Simulation summary

We ran PET-OMat-S+D3(BJ) (machine-learned potential) on ordered Hf0.5Ti0.5O2 (space group No. 4) ((001)-plane biaxial strain: -1.5%) and found that its strain energy Es is 6.378 meV atom⁻¹ and its half-trace of the in-plane stress tensor (compression negative) is -6.526 GPa.
When a two-dimensional structure of MoSSe (uniaxially strained in-plane by +1.5%, normal to a shortest lattice vector) is calculated with r²SCAN+rVV10 (remark: doubtful), the E_vac − E_CBM is 4.50 eV.
We ran PET-OMat-S (machine-learned potential) on ordered Zr0.25Ti0.75Si (space group No. 25) and found that its lowest zone-center optical phonon frequency (negative if imaginary) is 60.87 cm⁻¹.
We ran SevenNet-l3i5 (machine-learned potential) on KCaZrTaO6 (space group No. 216) (remark: without LO-TO splitting) and found that its highest phonon wavenumber at q = 0 (without LO–TO splitting) is 879 cm⁻¹.
We ran DFT (PBE) on Hf2ZrCN2 (space group No. 12) (atomic ordering with Immm symmetry) and found that its volume per atom is 12.1 Å³ per atom.
We ran DFT (PBEsol) on PbTi2SnSe6 (space group No. 123) and found that its volume per atom is 23.9 Å³ per atom.
We ran DFT (PBE) on L12 Ni3Si and found that its volume per atom is 10.8 Å³ per atom.
We ran DFT (r2SCAN) on CuZnPb2O6 (space group No. 146) and found that its spin polarization near EF is -87.08 %.
We ran DFT (PBEsol) on KFeF3 (space group No. 123) (+4.5% [001]/[110] shear strain) and found that its density of states within about 0.4 eV of the Fermi energy is 0.662 states/eV per atom, its maximum atom-resolved spin moment is 3.516 Bohr magnetons, its strain energy Es is 1.467 meV atom⁻¹ and its shearing stress (τ) is 1.000 GPa. In experiments on unstrained KFeF3 (Pm-3m), the ordered moment is 4.42 μB (for Fe).
When NbWSe4 (space group C2/m) (+1% biaxial strain in the (100) plane) is calculated with PBE+D3(BJ), the longest Se–X distance (X = first-shell neighbor) is 2.605 Å and the strain perpendicular to the (100) plane is -0.327 %.
When ordered W0.5Mo0.5O3 (space group No. 99) is calculated with DFT (PBE), the volume per atom is 14.5 Å³ per atom.
When LiSbTe2 (space group No. 164) (-3% uniaxial deformation along [0001], cell otherwise fixed) is calculated with HSE06@PBE, the calculated band gap is 0.86 eV.
We ran CHGNet 0.3.0 (machine-learned potential) on antifluorite K2Te (at 2 GPa) and found that its volume per atom is 41.4 Å³ per atom. Experimentally, K2Te (Fm-3m) at ambient pressure has a volume of 45.15 Å³/atom (diffraction).
When ordered PbS0.9Se0.1 (space group No. 12) is calculated with DFT (PBEsol), the formation energy is -0.55 eV atom⁻¹.
When Sn3Se2S4 (space group No. 2) is calculated with r²SCAN+D3(BJ), the volume per atom is 24.1 Å³ per atom.
We ran DFT (PBE) on TaIr3 (space group No. 221) (at the lattice parameters of HfIr3) and found that its lowest zone-center optical phonon frequency (negative if imaginary) is 109.0 cm⁻¹.
When WC-type ZrTe ((0001)-plane biaxial strain: -0.75%) is calculated with DFT (PBE), the strain perpendicular to the (0001) plane is 0.649 %.
We ran PET-OMAD-S (machine-learned potential) on SnGe2SeTe2 (space group No. 156) and found that its formation energy is -0.21 eV atom⁻¹.
We ran MEAM (force field) on Mn2Fe5 (space group R-3m) (+4.5% uniaxial strain along [0001]) and found that its strain energy Es is 13.46 meV atom⁻¹ and its uniaxial stress (tension positive) is 7.906 GPa.
We ran DFT (PBEsol) on Ga5AlP3As3 (space group Pmm2) and found that its formation energy is -0.37 eV atom⁻¹.
When Ta2NbN3 (space group Imm2) (+1.2% biaxial strain in the (001) plane) is calculated with DFT (r2SCAN), the lattice constant a is 5.898 Å, the b-axis length is 9.141 Å, the c-axis lattice parameter is 5.173 Å, the crystal density is 11.83 g/cc, the mean distance to the closest neighbouring atom is 2.084 Å and the min. Ta–1NN distance is 2.029 Å.
We ran PET-OMAD-S (machine-learned potential) on Rb4Sb3Br3 (space group No. 8) and found that its volume per atom is 39.7 Å³ per atom.
We ran DFT (PBEsol) on MgTiO3 (space group R-3c) (at 12 GPa) and found that its ΔV/V is -5.290 %.
We ran hybrid DFT (HSE06) on a two-dimensional structure of ordered Sn0.5Ge0.5Se (biaxial in-plane strain ε = +2%) and found that its calculated lowest direct band-gap energy E_dir is 1.549 eV.
We ran DFT (PBEsol) on BeHg2Zn (space group No. 4) and found that its volume per atom is 17.8 Å³ per atom.
We ran hybrid DFT (HSE06) on ScGe2SbTe5 (space group No. 156) and found that its calculated band gap is 0.64 eV.
When 2H-MoTe2 (space group P63/mmc) (at 1 GPa) is calculated with rev-vdW-DF2, the lattice constant a is 3.517 Å, the c-axis lattice parameter is 13.85 Å, the crystal density is 7.860 g/cc, the mean distance to the closest neighbouring atom is 2.726 Å, the min. Te–1NN distance is 2.726 Å and the longest Te–X distance (X = first-shell neighbor) is 2.726 Å. As measured, MoTe2 (2H (α), P63/mmc) at ambient pressure has a = 3.522 Å. As measured, MoTe2 (P63/mmc) at ambient pressure has a density of 7780 kg/m³.
When Nb2CN (space group No. 139) is calculated with DFT (PBE), the density of states within about 0.4 eV of the Fermi energy is 0.444 states/eV per atom and the energy per atom referenced to the P4/nmm atomic arrangement is -11.66 meV atom⁻¹.
When Ag2Cd (space group No. 71) is calculated with PET-OMat-S (machine-learned potential), the volume per atom is 18.9 Å³ per atom.
When IrCo3 (space group No. 187) is calculated with WC, the density of states within about 0.2 eV of the Fermi energy is 1.273 states/eV per atom, the mean carrier speed at the Fermi energy is 2.605 10⁵ m/s, the spin polarization near EF is 1.31 % and the maximum atom-resolved spin moment is 1.695 Bohr magnetons.
When ordered CdS0.5Te0.5 (space group No. 156) (+3% biaxial strain parallel to (0001), zero out-of-plane strain) is calculated with Stillinger-Weber (force field) (remark: without LO-TO splitting), the highest phonon wavenumber at q = 0 (without LO–TO splitting) is 328 cm⁻¹.
We ran DFT (PBEsol) on δ-HAlO2 (space group No. 31) and found that its static relative permittivity is 12.2.